Calculated properties

Q: What does vdW-DF3-opt1 give for SrCaZn₂Sn₂ (space group C2/m)?
A: The calculated band gap E_g is 0.0 eV.

Q: What does DFT (PBEsol) give for sodium gadolinium sulfide (space group R3̄m)?
A: The a-axis length is 3.981 Å and the cell length c is 19.71 Å.
In experiments on it, a = 4.014, c = 19.878 Å (304 K, diffraction).

Task: estimate the DFT (PBEsol) result for HfSi₂O₆ (space group C2/c).
Answer: bulk elastic modulus 98 GPa

Q: What does r²SCAN+SOC give for La₃BiS₂ (space group P3̄m1) (remark: doubtful: it includes the strain energy of another functional's geometry)?
A: The E_form is -2.0 eV atom⁻¹.

Task: estimate the SG4 result for neutral V_Si (site 3 of 4) in Sn₃Si₄C₃ (space group P1) (30-atom supercell) (remark: doubtful: a label or description may not fit the structure that was computed).
Answer: D(E) averaged from about 0.4 eV below to about 0.4 eV above E_F 0.216 states/eV per atom

Task: estimate the HSE06 hybrid DFT result for neutral Nᵢ in In₃Ga₅N₈ (space group Pm) (32-atom cell, μ_i = μ_i(pure element)).
Answer: defect formation energy 3.9 eV

Task: estimate the DFT (PBEsol) result for the (010) surface of CaAg2ZnF8 (space group C2/m) (10.3 Å film).
Answer: D(E) averaged from about 0.2 eV below to about 0.2 eV above E_F 0.503 states/eV per atom

Q: What does r²SCAN+D3(BJ)+SOC give for a (112̄0)-oriented surface of Ga₄NP₂As (space group P3m1) (film thickness 3.7 Å)?
A: The calculated band gap E_g is 2.6 eV.

Q: What does DFT (PBEsol) give for the (110) surface of K3ReH6 (space group Fm-3m) (6.0 Å film)?
A: The calculated band gap E_g is 0.0 eV.

Q: What does AM05 give for Hf₆C₅ (space group R3̄m)?
A: The D(E) averaged from about 0.4 eV below to about 0.4 eV above E_F is 0.402 states/eV per atom.

Task: estimate the r2SCAN meta-GGA result for a (101̄0)-oriented surface of ZrTiN₂ (space group P3̄m1) (film thickness 9.0 Å).
Answer: surface formation energy 2.6 J m-2

Q: What does AM05 give for Hf₂Pt₃Ni₃ (space group P6₃/mmc)?
A: The D(E) averaged from about 0.4 eV below to about 0.4 eV above E_F is 0.214 states/eV per atom.

Q: What does OFR2 give for Sr₂Cu₄ZnSi₃ (space group C222)?
A: The D(E) averaged from about 0.4 eV below to about 0.4 eV above E_F is 0.401 states/eV per atom.

Task: estimate the r2SCAN meta-GGA result for Bi_Hf (site 1 of 2) in Hf₃ZrN₄ (space group P6₃/mmc) (16.7% Bi-doped).
Answer: D(E) averaged from about 0.4 eV below to about 0.4 eV above E_F 0.200 states/eV per atom

Q: What does DFT (PBEsol) give for a (010)-oriented surface of Sc₃GaN₄ (space group C2/m) (film thickness 4.7 Å)?
A: The calculated band gap E_g is 0.4 eV.

Q: What does MS-PBEl give for neutral Te_S (next to 3 Hf) in Hf₂ZrS₄Te₂ (space group P3̄m1) (36-atom cell, μ_i = μ_i(pure element)) (remark: doubtful: it includes the strain energy of another functional's geometry)?
A: The defect formation energy is 1.4 eV.

Q: What does r2SCAN meta-GGA give for a (010)-oriented surface of K₂Li₂HfSe₄ (space group C2/m) (film thickness 6.0 Å)?
A: The surface formation energy is 0.6 J m-2.

Q: What does HSE12s give for the (10-10) surface of Rb2NaRhBr6 (space group P-3m1) (12.7 Å film)?
A: The ionisation energy is 6.7 eV.

Task: estimate the DFT (PBEsol) result for YRhBi₂ (space group P4/nmm).
Answer: lowest zone-center optical phonon frequency (negative if imaginary) 41.28 cm^-1

Task: estimate the rev-vdW-DF2 result for a nanosheet of NbWMoSe₆ (space group Cm) (1-layer slab).
Answer: D(E) averaged from about 0.2 eV below to about 0.2 eV above E_F 0.514 states/eV per atom

Task: estimate the MACE-MPA-0 (machine-learned potential) result for Co_Ni in Pd₂Ni₂GeSi (space group P4mm) (1 out of 8).
Answer: substitutional energy 0.3 eV

Task: estimate the DFT-LDA result for Zr₄N (space group Cmce) (remark: doubtful: it includes the strain energy of another functional's geometry).
Answer: E_form -1.0 eV atom⁻¹

Q: What does PET-OMAD-S (machine-learned potential) give for K₂LiRhH₆ (space group Fm3̄m)?
A: The bulk elastic modulus is 27 GPa.

Task: estimate the HSE06 hybrid DFT result for Au_Ti in titanium disulfide (space group I4₁/amd) (1 out of 8).
Answer: calculated highest occupied to lowest unoccupied eigenvalue gap 0.000 eV